DFT results

M-YTaO4 (C2/c)
functional: r2SCAN+SOC
theoretical band gap: 4.7 eV
experimental value: band gap 5.0 eV (transmittance)

kesterite Cu2ZnGeSe4
functional: DFT-PBEsol
remark: without LO-TO splitting
highest zone-center phonon: 252 cm⁻¹

Heusler NbCo2Al, under biaxial strain of +1.6% in the (001) plane, other dimensions fixed
functional: rSCAN
density of states within about 0.2 eV of the Fermi level: 0.216 states/eV per atom
mean Fermi velocity: 4.426 10⁵ m/s
spin polarisation near the Fermi level: 99.94 %
largest spin moment on one atom: 1.194 μB
experimental value: unstrained NbCo2Al (Fm-3m): ordered moment 0.67 μB (for Co)

orthorhombic PdO2F (C2221)
functional: DFT-PBEsol
formation energy: -0.5 eV per atom

tetragonal TiPd (P4/nmm)
functional: AM05
density of states within about 0.2 eV of the Fermi level: 1.035 states/eV per atom

rock-salt BaO, +1% (110) biaxial strain
functional: DFT-HSE06
density: 5.954 g/cm³
mean distance to the nearest neighbour: 2.768 Å
shortest distance from O to its first shell of neighbours: 2.768 Å
longest distance from O to its first shell of neighbours: 2.792 Å
strain normal to the (110) plane: -0.779 %
experimental value: unstrained BaO (halite, Fm-3m): density 6.09 g/cm³ (calculated from molar volume)

cubic Cs2KAuF6 (Fm-3m), fixed Cs2KCuF6 cell
functional: DFT-r2SCAN
remark: doubtful: the cells may be in different spin or electronic states, so their differences needn't come from the stated change; without LO-TO splitting
highest zone-center phonon: 529 cm⁻¹

trigonal BeZn3Te4 (P3m1)
functional: DFT-r2SCAN
formation energy: -0.5 eV per atom